Calculated properties

According to RPBE, CsCl-type CsAu [Pm-3m] (compare: structure) has a band gap in RPBE of 1.44 eV. In the lab, CsAu (Pm-3m) shows an optical gap of 2.6 eV (optical absorption).
At the RPBE level, Al₂Ge₂O₇ [C2/c] (compare: mixture) shows a band gap in RPBE of 3.29 eV.